r2SCAN predicts that ordered Mg₀.₄Zn₀.₆O in Imm2 has a volume of 11.8 Å³ per atom. r2SCAN gives PbAu₆Sr₂ in Fm-3m a volume of 24.8 Å³ per atom. MEAM (force field) predicts that TiNi in R-3m (remark: doubtful: it relaxed to a cell whose proportions differ from the given one's by over 8%) has a volume of 14.1 Å³ per atom. When TiNi (P21/m) is measured, the volume is 13.69 Å³/atom (diffraction). SevenNet-l3i5 (machine-learned potential) predicts that Cr2W5 in C2/m (+1.2% biaxial strain in the (010) plane) has a volume of 15.0 Å³ per atom. MS0 gives MgHg3S4 in R3m (+1.6% biaxial strain in the (0001) plane) a volume of 25.6 Å³ per atom. PBEsol gives AgScSe₂ in P-3m1 (+0.75% biaxial strain in the (10-10) plane) a volume of 20.9 Å³ per atom. r2SCAN+rVV10 predicts that C₁₈H₄F₄N₄S₄ in P-1 (at 3 GPa) has a volume of 10.4 Å³ per atom. Experimentally, C18H4F4N4S4 (P-1) at ambient pressure has a volume of 12.15 Å³/atom (93 K, diffraction). HSE06 gives In2AlGa2P4As in Cm (+1.2% uniaxial strain along [100]) a volume of 23.0 Å³ per atom. HSE06 predicts that Sn₂Ir₂SeS in Pc (+2.4% biaxial strain in the (010) plane) has a volume of 20.0 Å³ per atom. rVV10 gives CO2 in Pnma (started as Pna21) (remark: doubtful: two programs disagree under rVV10) a volume of 14.0 Å³ per atom. As measured, CO2 (Pa-3) has a volume of 14.82 Å³/atom (150 K, diffraction). MACE-MPA-0 (machine-learned potential) predicts that TiGe2SiO8 in Cmmm has a volume of 9.5 Å³ per atom. r2SCAN gives Sn₂Ge₃O₈ in C2/m a volume of 15.0 Å³ per atom.